First-principles data

crystal	symmetry	case	functional	remark	volume [Å³ per atom]	experiment
ZnZr₂ScN	P4/mmm, tetragonal	-	LDA	-	16.3	-
RhWTi₂	P4/mmm, tetragonal	-	PET-OMat-S (machine-learned potential)	-	15.5	-
WTiCrN₃	P3m1, trigonal	-	r2SCAN+rVV10	-	9.3	-
RhIr₂Fe	I4̄m2, tetragonal	at 4 gigapascals	PET-OMat-S (machine-learned potential)	-	13.2	-
AlIn₂N₃	P3̄m1, trigonal	(0001) plane strained biaxially by +0.8%	PBEsol	-	11.3	-
ordered Mg₀.₂Cd₀.₂Hg₀.₆S	R3m, rhombohedral	(101̄0) plane strained biaxially by -3%	r2SCAN	-	24.5	-
AlHfC₂	P4/mmm, tetragonal	uniaxially strained by +1.2% along [001]	PET-MAD-S 1.6 (machine-learned potential)	-	11.3	-
C₂HgN₂Te₂	P2₁/c, monoclinic	-	PET-MAD-S 1.6+D3(BJ) (machine-learned potential)	doubtful: it relaxed to a cell whose proportions differ from the given one's by over 8%	25.0	-
VTaC	Cm, monoclinic	-	r2SCAN+SOC	-	12.4	-
Al	P6/mmm, hexagonal	-	r2SCAN-L	-	16.2	Al (Fm-3m): volume = 16.41 Å³/atom (diffraction)
PtSnS₂SeTe	Cm, monoclinic	-	rVV10	-	24.0	-
InAgAuPd	I4̄m2, tetragonal	-	HSE06	-	17.5	-
ordered Ge₀.₂₅Sn₀.₇₅O₂	C2/m, monoclinic	-	LDA	-	11.2	-
ordered AlP₀.₇₅As₀.₂₅	R3m, rhombohedral	at 6 gigapascals	GFN1-xTB (tight binding)	-	20.0	-
AgBSe₂	Cc, monoclinic	-	PBEsol	-	22.2	-
In4Al3P6Sb	Cm	-	PET-OMAD-S (machine-learned potential)	-	24.2	-
MoP2	C2/m	-	HSE06	-	14.3	-
EuMgZnAl	F-43m	at 1.5 GPa	MACE-MPA-0 (machine-learned potential)	-	21.5	-
α-WP₂	-	(100) plane strained biaxially by +3%	PBEsol	-	15.0	unstrained WP2 (C2/m): volume = 14.60 Å³/atom (diffraction)
Mg₄SrK	F4̄3m, cubic	-	MACE-MPA-0 (machine-learned potential)	-	32.4	-
Al₂SrS₄	I422, tetragonal	-	LDA	-	21.9	-
Ti4Ru3In	P4/mmm	-	PBEsol	-	15.1	-
Al₂GaMg₂	P2/m, monoclinic	-	r2SCAN	-	18.4	-
Al₅PtMg	P4/mmm, tetragonal	-	r2SCAN-L	-	17.1	-
Pt₂Nb	I4/mmm, tetragonal	-	r2SCAN	-	16.2	Pt2Nb (Immm): volume = 15.60 Å³/atom (diffraction)
NiPSe	P3m1, trigonal	-	r2SCAN+rVV10	-	16.1	-
TaN	P6̄2m, hexagonal	(0001) plane strained biaxially by +0.8%	PET-OMat-S (machine-learned potential)	-	11.7	unstrained TaN (P-62m): volume = 11.34 Å³/atom (diffraction)
AlGa₃Ba	I4mm, tetragonal	-	OFR2	-	22.1	-
LuLaO₃	R3̄, rhombohedral	-	PBEsol	-	15.2	-
GeSnS2	Amm2	-	r2SCAN+rVV10	-	21.9	-
FeSi	Pm3̄m, cubic	at 9 gigapascals	TM	-	9.9	-
CoMnZrGe	F4̄3m, cubic	(001) plane strained biaxially by -1.5%	HSE06	-	13.1	-